According to LDA, ZrTiSi4 [Amm2] (-3.6% biaxial strain in the (100) plane, other dimensions held) has a density of states within about 0.2 eV of the Fermi level of 0.217 states/eV per atom, an energy relative to the unstrained cell of 42.86 meV/atom and a mean in-plane stress, positive in tension of -13.73 GPa.

At the r2SCAN level, TlVSi2O6 [C2/c] shows a largest spin moment on one atom of 1.870 μB.

According to PBE, CeIr3B2 [P6/mmm] (remark: doubtful) has a density of states within about 0.2 eV of the Fermi level of 0.830 states/eV per atom.

According to PBEsol, CdS [P6_3mc] has a volume of 25 Å³/atom. When CdS (F-43m) is measured, the volume is 24.81 Å³/atom (diffraction).

At the PBE+D3(BJ) level, SnReS2Se2 [P3m1] (+1% biaxial strain in the (0001) plane) shows a lattice constant a of 3.525 Å, a lattice constant c of 11.82 Å, a density of 6.878 g/cm³, a mean distance to the nearest neighbour of 2.555 Å, a shortest distance from Se to its first shell of neighbours of 2.557 Å and a longest distance from Se to its first shell of neighbours of 2.708 Å.

At the PBEsol level, SnSiC2 [P6_3mc] (-1.6% biaxial strain in the (0001) plane) shows a theoretical smallest direct gap of 2.142 eV.

According to PBEsol, Ba3Sn2TiO9 [P4/mmm] has a theoretical band gap of 1.6 eV.

At the HSE06+D3(BJ) level, wurtzite MgSe shows a theoretical band gap of 3.7 eV. In experiments on MgSe (zincblende, F-43m), the band gap is 4.0 eV.

According to PBEsol, a sheet of InGaS2 has a lattice constant a of 3.702 Å, a mean distance to the nearest neighbour of 2.430 Å and a height between the outermost atoms of 4.911 Å.

According to GFN1-xTB (tight binding), ε-CoSi (at 2 GPa) has a volume of 11 Å³/atom.

At the WC level, GdMn2Sb2 [P-3m1] (at 6 GPa) shows a density of states at the Fermi level of 0.680 states/eV per atom, a spin polarisation near the Fermi level of -16.52 % and a largest spin moment on one atom of 6.943 μB.

At the GLLB-SC level, a sheet of ZrBr2 shows a theoretical band gap of 1.1 eV.

According to optB88-vdW, dhcp Al [P6_3/mmc] has a density of states within about 0.2 eV of the Fermi level of 0.409 states/eV per atom.

At the PBE level, TaNbN2 [Imm2] (remark: doubtful) shows a static dielectric constant of 26.

According to PBEsol, SnSi4C5 [I-4] has a hole mass (harmonic mean over directions) of 0.480 m_e, a shear modulus (Hill average) of 159.6 GPa, a Young's modulus (Hill average) of 379.3 GPa, an elastic constant C11 of 382.7 GPa and an elastic constant C12 of 93.96 GPa.

At the revPBE level, ZrNbN2 [P4/mmm] shows a volume of 12 Å³/atom.